## monoclinic Nb3WO8 [#10], at 10 GPa
DFT-PBE results
volume: 11.4 Å³ per atom

## γ-TiCu, -3% uniaxial strain along [001]
PET-OMAD-S (machine-learned potential) results
volume: 13.7 Å³ per atom
experimental value: unstrained TiCu (P4/nmm): volume = 14.22 Å³/atom (diffraction)

## orthorhombic Hf2TiN3 [#71], -1.5% biaxial strain in the (010) plane
DFT-PBEsol results
volume: 10.5 Å³ per atom

## orthorhombic BaMnPbBi [#44]
PET-OMat-S (machine-learned potential) results
remark: doubtful: it relaxed to a cell whose proportions differ from the given one's by over 8%
volume: 33.4 Å³ per atom

## cubic MgCdCo4O8 [#216]
CHGNet 0.3.0 (machine-learned potential) results
volume: 10.4 Å³ per atom

## orthorhombic Ta3Nb5N8 [#44], -2.4% uniaxial strain along [001]
DFT-PBE results
volume: 10.6 Å³ per atom

## trigonal WMoN2 [#156]
PET-MAD-S 1.6 (machine-learned potential) results
volume: 11.8 Å³ per atom

## rutile-type RuO2
DFT-PBEsol results
volume: 10.3 Å³ per atom
experimental value: volume = 10.46 Å³/atom (diffraction)

## orthorhombic Co3NiSi8 [#65], +1.6% biaxial strain in the (001) plane
GFN1-xTB (tight binding) results
volume: 14.1 Å³ per atom

## hexagonal SbB7P8 [#187]
GFN1-xTB (tight binding) results
volume: 16.5 Å³ per atom

## Ge5Si3 [Cm]
GFN1-xTB (tight binding) results
volume: 23.4 Å³ per atom

## tetragonal Nb5Si3 [#140]
PET-OMAD-S (machine-learned potential) results
volume: 15.8 Å³ per atom
experimental value: volume = 16.03 Å³/atom (diffraction)